First-principles data

## L12 TiPd3 (Pm-3m)
EAM (force field) results
volume: 15.7 Å³ per atom
expt.: volume 13.94 Å³/atom (diffraction)